orthorhombic bismuth tellurium bromide in Pnma was studied in derived from perturbation theory for the dielectric response (r2SCAN), where its greatest of the three principal refractive indices equals 3.70 and its average Born effective charge of Bi equals 4.67 e. Within an independent-particle absorption spectrum (r2SCAN+rVV10, shifted to HSE06's gap), orthorhombic anhydrous magnesium chloride in Pnma (gap: HSE06, wavelength: 589, thickness: 500) is found to have a reciprocal dispersive power of 52.0. tetragonal CsIn4As2 in I4/mmm was studied in r2SCAN meta-GGA, where its ω_p,min over all directions equals 2.28 eV, its maximum plasma frequency over all directions equals 2.45 eV, its root-mean-square Fermi speed ⟨v_F²⟩^(1/2) equals 4.46 10⁵ m/s, its resistivity scaling figure of merit ρ_0 × λ equals 40.9 10⁻¹⁶ Ω m², its resistivity × electron MFP, best axis equals 38.3 10⁻¹⁶ Ω m² and its resistivity times electron mean free path along the axis where the product is largest equals 47.3 10⁻¹⁶ Ω m². rhombohedral Ni3PbBiS2 in R-3m was studied in r2SCAN meta-GGA, where its cell volume per atom equals 17.7 Å^3/atom. tetragonal Ba4Mo5O15 in P4/m was studied in r2SCAN meta-GGA, where its magnetic moment equals 0.00 Bohr magnetons per atom. Within r2SCAN, averaged at 300 K, orthorhombic Pb2GaNbO6 in Cmc2_1 is found to have an average effective mass of holes of 0.66 m_e. Within HSE06+D3, BaCuScTe3 in Cmcm is found to have an enthalpy of formation of -1.41 eV per atom. Within r2SCAN meta-GGA, cubic TaTcSb in F-43m is found to have a mass density of 11.08 g/cm³, an E_compound − E_competing phases of 333 meV atom⁻¹, a cohesive energy per atom of 5.64 eV per atom and a DOS at the Fermi level of 1.33 per eV per atom. rhombohedral AlTeBr3Cl4 in R3 was studied in r2SCAN+D4, where its E_compound − E_competing phases equals 23 meV atom⁻¹. Within r2SCAN meta-GGA, triclinic KVW3O12 in P1 is found to have a calculated band gap of 3.01 eV. Experiment gives IrTe2 (C2/m) a resistivity of 120 μΩ cm (polycrystal, 300 K, PPMS resistivity). Within r2SCAN meta-GGA, monoclinic iridium ditelluride in C2/m is found to have a bulk resistivity at room temperature of 30.1 μΩ cm. rhombohedral Ti2Ru3Sb2 in R3m was studied in r2SCAN meta-GGA, where its magnetic moment equals 0.00 Bohr magnetons per atom.